Simulation summary

| compound | symmetry | case | experiment | method | remark | result |
|---|---|---|---|---|---|---|
| Ca2Ag5Al2 | P4/mmm | - | - | hybrid DFT (HSE06) | doubtful | density of states within about 0.2 eV of the Fermi level 0.338 states/eV per atom |
| NaRhS2 | P-3m1 | - | - | WC | - | electron effective mass 0.36 electron masses |
| Ag7Al | Fmmm | +3% shear strain between [010] and [100] | - | hybrid DFT (HSE06) | - | density of states within about 0.2 eV of the Fermi level 0.217 states/eV per atom; energy relative to the unstrained cell 2.248 meV/atom; shear stress 1.344 GPa |
| LaTiNi | Pnma | - | - | optB88-vdW | - | density of states within about 0.4 eV of the Fermi level 1.147 states/eV per atom |
| NiAl2 | Fm-3m | - | - | DFT-PBEsol | - | volume 14.9 Å³ per atom |
| NaZnI3 | C2/m | - | - | hybrid DFT (HSE06) | - | calculated band gap 3.46 eV |
| Nb8V | I4/mmm | -2.4% uniaxial strain along [001] | - | r2SCAN-L | - | density of states within about 0.2 eV of the Fermi level 1.493 states/eV per atom |
| Cr2Ru | P-3m1 | - | - | RPA@PBEsol | doubtful: it includes the strain energy of another functional's geometry | formation energy 0.09 eV per atom |
| B2 CaTe | - | at 1 GPa | CaTe (Fm-3m) at ambient pressure: volume 31.93 Å³/atom (diffraction) | SCAN | - | volume 29.3 Å³ per atom |
| Sc3ZrAu2 | P4/mmm | - | - | hybrid DFT (HSE06) | - | density of states within about 0.2 eV of the Fermi level 0.667 states/eV per atom |
| TaRu2RhAl2 | P4mm | - | - | DFT-PBEsol | - | formation energy -0.69 eV per atom |
| CaTa7O9 | P4/mmm | - | - | DFT (LDA) | - | density of states within about 0.4 eV of the Fermi level 0.235 states/eV per atom |
| C56H62Si2 | P-1 | - | a = 8.19, b = 11.438, c = 12.144 Å (single crystal, 100 K, single-crystal X-ray diffraction, on the paper's own axes) | rVV10 | - | lattice constant a 8.095 Å; lattice constant b 11.37 Å; lattice constant c 11.97 Å; density 1.224 g/cm³; mean distance to the nearest neighbour 1.150 Å |
| HfPo | Fm-3m | - | HfPo (P63/mmc): volume 23.95 Å³/atom (diffraction) | PBEsol+SOC | - | volume 26.5 Å³ per atom |
| C10H10F4N2Zn | P21/c | - | - | r2SCAN+D3(BJ) | - | formation energy -0.56 eV per atom |
| NiCdF6 | R-3 | +1% uniaxial strain along [0001] | - | rMS-RPBEl | - | calculated band gap 2.13 eV |